Formula, Space group, Case, Method, Remark, Result, experimental value
Hf2S3Se, -, "sheet, +1.5% uniaxial strain in its plane, at right angles to a shortest lattice vector", RPBE, -, strain energy per atom 1.851 meV atom⁻¹; uniaxial stress (tension positive) 1.050 N/m, -
BaHgO2, R-3m, +2.4% uniaxial strain along [1-100], HSE06@PBE, -, theoretical energy band gap 3.83 eV, -
Cu4NbTi, Amm2, -, r2SCAN, -, volume per atom 13.5 Å3/atom, -
Mn2Co3Ni3, P4mm, -, PBE, -, ρ_calc 8.610 g/cc; mean NN distance 2.494 Å; cell parameter a 3.549 Å; lattice parameter c 7.086 Å; average nearest-neighbor distance at the 12-coordinate Mn site 2.508 Å, -
B2NAs, P-4m2, under uniaxial strain of -1% in the [001] direction, PBE, -, cell parameter a 3.005 Å; lattice parameter c 4.263 Å; ρ_calc 4.771 g/cc; mean NN distance 1.785 Å; distance from nitrogen to the closest atom in its first coordination shell 1.719 Å; largest N–ligand distance in the first coordination shell 1.719 Å, -
Nb3Te4, P63/m, +1% biaxial strain in the (0001) plane, SevenNet-l3i5 (machine-learned potential), -, "strain energy per atom 1.076 meV atom⁻¹; average in-plane normal stress (+ tensile, − compressive) 0.643 GPa", -
Ta2CdZnO7, Imma, -, PBEsol, -, volume per atom 12.3 Å3/atom, -
MnZnTe2, Pmmm, "biaxial ε_∥ = +0.75%, (010) plane", revTPSS, -, N(E) within ~0.4 eV of E_F 0.251 states/eV per atom; largest local spin magnetic moment μ_spin 4.064 Bohr magnetons, -
rhombohedral Sb, R-3m, started as R-3m, PBE+D3(BJ), -, volume per atom 29.7 Å3/atom, "volume 30.21 Å³/atom (299 K, diffraction)"
PtCo6Mn, P4/mmm, "biaxial ε_∥ = +1.5%, (100) plane", r2SCAN, -, largest local spin magnetic moment μ_spin 3.315 Bohr magnetons, -
NbLiO3, C2/m, -, SevenNet-l3i5+D3(BJ) (machine-learned potential), -, volume per atom 12.0 Å3/atom, "NbLiO3 (R3c): volume 10.61 Å³/atom (293 K, diffraction)"
SnAlPr, I41md, -, SevenNet-0 (machine-learned potential), -, lowest optical phonon frequency at Γ (imaginary shown as negative) -28.61 cm⁻¹, -
orthorhombic SiS2, Ibam, at 4 GPa, PBE+D3(BJ), -, largest Si–ligand distance in the first coordination shell 2.124 Å; dilatation ΔV/V -15.42 %, -
WPI, -, "two-dimensional structure, using the WPBr cell parameters", r2SCAN, doubtful, VBM depth below vacuum 6.00 eV, -
SiWO5, I4mm, at 3 GPa, r2SCAN+SOC, -, theoretical direct band gap 2.029 eV, -
ordered W0.5Mo0.5Al5, P312, "biaxial ε_∥ = +2%, (10-10) plane", r2SCAN, -, N(E) within ~0.4 eV of E_F 0.190 states/eV per atom, -